* CuSbSCl2 in Cmc21: HSE06+D3 heat of formation -0.64 eV/atom
* KLiMg2H6 in C2/m: HSE heat of formation -0.29 eV/atom
* Zn2AuGaO4 in R3m: r²SCAN heat of formation -1.30 eV/atom
* Sc2Au3Zn in C2/m, treated as non-magnetic: r²SCAN heat of formation -0.73 eV/atom
* cubic perovskite KCdF3: PBE0 heat of formation -2.55 eV/atom
* PbMgF6 in R-3: HSE heat of formation -2.62 eV/atom
* CuTeCl6 in C2: r²SCAN heat of formation -0.70 eV/atom
* MgZn2BeTe4 in I-42m: HSEsol heat of formation -0.65 eV/atom
* Cu3Ru7O20 in Cmmm: r²SCAN heat of formation -1.02 eV/atom
* NbBS in P63/mmc: r2SCAN+rVV10 heat of formation -1.07 eV/atom
* NbReNi2B2 in Pmc21: GGA-PBE heat of formation -0.43 eV/atom
* La3AlO6 in Cmc21: HSE heat of formation -3.47 eV/atom
* KCuAlF6 in P-421m: r2SCAN+rVV10 heat of formation -3.04 eV/atom
* B2O2NH in Cc: HSE heat of formation -1.74 eV/atom
* Zr2V3Mn in R-3m: r²SCAN heat of formation -0.07 eV/atom
* Y2NCl3 in P2_1/m: HSE heat of formation -2.29 eV/atom
* NaAuTe in P6_3/mmc: r2SCAN+rVV10 heat of formation -0.58 eV/atom
* MnO in Cmcm: r2SCAN+U heat of formation -1.95 eV/atom; vs lab value: MnO (Fm-3m): formation enthalpy = -385.2 kJ/mol (powder, tabulated thermochemical value)
* AcSnN in P21/c: r2SCAN+rVV10 heat of formation -0.89 eV/atom
* SmMnCoSiC in Cmc2_1: r²SCAN heat of formation -0.48 eV/atom
* Sc3CoC4H in Immm: r²SCAN heat of formation -0.52 eV/atom
* LiBaBi in P63/mmc: r2SCAN+rVV10 heat of formation -1.03 eV/atom
* CaTh2NbSn5 in Cmcm: r²SCAN heat of formation -0.50 eV/atom
* RbVTe2 in P-3m1: GGA-PBE heat of formation -0.55 eV/atom